{"formula": "wurtzite-type Al₀.₇₅Sc₀.₂₅N containing 8.33 at.% substitutional phosphorus on an anion basis", "case": "zero stress, one Al₃₆Sc₁₂P₄N₄₄ special quasirandom structure (SQS)", "xc": "r²SCAN+rVV10", "remark": "not checked against measurements", "a [Å]": 3.290, "unit-cell parameter c [Å]": 5.038}
{"formula": "polar orthorhombic HfO₂ (space group 29) with a cation-site Ti fraction of 6.25%", "case": "(001) film, +1% biaxial strain, one Hf₃₀Ti₂O₆₄ SQS", "xc": "PBEsol", "remark": "not checked against measurements", "a [Å]": 5.271, "b [Å]": 5.049, "unit-cell parameter c [Å]": 5.001}
{"formula": "ZrCo₃B₂", "sg": "P6/mmm", "xc": "PBEsol", "remark": "the lattice has imaginary phonons at 295 K in one or more functionals", "lattice constant a [Å]": 4.807, "c-axis length [Å]": 3.0062, "measured": "a = 4.863, c = 3.043 Å (diffraction)"}
{"formula": "Ta2AlC MAX phase", "sg": "P63/mmc", "xc": "PBEsol", "lattice constant a [Å]": 3.0681, "c-axis length [Å]": 13.8511, "measured": "a = 3.079, c = 13.854 Å (polycrystal, experiment)"}
{"formula": "wurtzite Al0.67Sc0.33N with B on 16.7% of the cation sites", "case": "stress-free, one quasi-random Al24Sc16B8N48 cell", "xc": "r²SCAN+rVV10", "remark": "not checked against measurements", "a [Å]": 3.218, "unit-cell parameter c [Å]": 4.843}
{"formula": "LaPtIn", "sg": "P6̄2m", "xc": "r2SCAN", "lattice constant a [Å]": 7.769, "c-axis length [Å]": 4.136, "measured": "a = 7.699, c = 4.133 Å (hexagonal ZrNiAl-type, 300 K, powder XRD)"}
{"formula": "wurtzite-type ZnO containing In at 12.5% of cation sites and charge-balancing cation vacancies at 6.25% of cation sites", "case": "zero stress, one Zn₃₉In₆O₄₈ special quasirandom structure (SQS)", "xc": "LDA", "remark": "not checked against measurements", "a [Å]": 3.247, "unit-cell parameter c [Å]": 5.096}
{"formula": "cation-deficient rocksalt Al₀.₆₇Sc₀.₃₃N with 18.8% Hf and 6.25% compensating vacancies on the cation sublattice", "case": "zero stress, one Al₂₀Sc₁₆Hf₉N₄₈ special quasirandom structure (SQS)", "xc": "LDA", "remark": "not checked against measurements", "a [Å]": 4.292}